Calculated properties

formula & space group & case & measured & theory & remark & result \\
\hline
filled skutterudite CeFe4P12 & Im-3 & on the r2SCAN structure & band gap 0.1 eV (filled skutterudite, NMR) & r²SCAN+U, with Ce⁴⁺ and U = 5 eV & - & calculated E$_g$ 0.32 eV \\
ZrPd & Cmcm & - & - & r²SCAN+D3 & - & unit-cell parameter a 3.338 Å; b 10.359 Å; c-axis lattice parameter 4.329 Å \\
Sr$_2$ZnSn$_2$OS$_6$ & P$\bar{4}$2$_1$m, no. 113 & - & - & rev-vdW-DF2 & - & V/N 24.7 A^3/atom \\
chalcopyrite copper indium selenide & I$\bar{4}$2d, no. 122 & - & formation enthalpy -200 kJ/mol & optB86b-vdW & - & ΔE$_f$ -0.40 eV atom⁻¹ \\
LiI & Fm-3m & - & bulk modulus 17.2 GPa (rocksalt, 298 K, isothermal, from compiled compressibilities) & PET-OMAD, Reuss's bound at 300 K, on a structure that the potential relaxed and DFT didn't & - & compression modulus 17 GPa \\
cerium hexaboride & Pm$\bar{3}$m, no. 221 & - & formation enthalpy -351.46 kJ/mol (298 K) & rev-vdW-DF2 & - & ΔE$_f$ -0.52 eV atom⁻¹ \\
ZrIr & Pm$\bar{3}$m, no. 221 & - & a = 3.318 Å (diffraction) & HSE06 & - & unit-cell parameter a 3.287 Å \\
LiGaO2 & Pna21 & on the r2SCAN structure & refractive index 1.6955 (single crystal, at 2600 nm, least principal value) & r²SCAN with independent particles and r²SCAN's gap, at long wavelengths & - & refractive index n 1.78; Δn 0.0132 \\
Tl2SeO4 & Pnma & - & a = 7.927, b = 6.086, c = 10.934 Å (291 K, diffraction, on the paper's own axes) & optB86b-vdW & - & unit-cell parameter a 7.958 Å; b 5.988 Å; c-axis lattice parameter 10.975 Å \\
caesium bismuth bromide perovskite & - & - & optical gap 2.46 eV (layered vacancy-ordered perovskite, powder, UV-vis reflectance) & HSEsol & - & calculated E$_g$ 3.13 eV \\
chalcostibite copper antimony disulphide & Pnma, no. 62 & - & - & PBE+D3 & of the electrons alone, at long wavelengths & refractive index n 3.86; Δn 0.196 \\
YCo3B2 & P6/mmm & - & Debye temperature 573 K (calorimetric, specific heat) & BLYP & - & P-wave velocity 6.86 km s⁻¹; transverse elastic wave velocity 3.90 km s⁻¹; θ$_{Debye}$ 575 K \\